Computed values

With GFN1-xTB (tight binding), we obtain for In3Al2P3As2 (R3m) a V/N of 24 A^3/atom. Calculations on Ni₂AgCuIn₂ (P3m1) with MACE-MPA-0 (machine-learned potential) yield a V/N of 16 A^3/atom. With EAM (force field), we obtain for PtCu₂Al (P4/mmm) (remark: doubtful: it relaxed to a cell whose proportions differ from the given one's by over 8%) a V/N of 13 A^3/atom. Calculations on Cu2HgSiSeTe3 (Cm) (+2% biaxial strain in the (100) plane) with MACE-MPA-0 (machine-learned potential) yield a V/N of 28 A^3/atom. As measured, unstrained Zn2GeO4 (R-3) has a volume of 13.41 Å³/atom (diffraction). With rigid-ion Morse (force field), we obtain for rhombohedral Zn₂GeO₄ (-2% uniaxial strain along [0001]) a V/N of 13 A^3/atom. Calculations on Ag₃CuBr₈ (R3̄m) with revTPSS yield a V/N of 25 A^3/atom. With PBEsol, we obtain for Ti₂ZrRuN₄ (P6̄m2) (at 9 GPa) a V/N of 10 A^3/atom. Calculations on TaSi₃C₂Ge₂ (P4̄m2) with r2SCAN yield a V/N of 15 A^3/atom.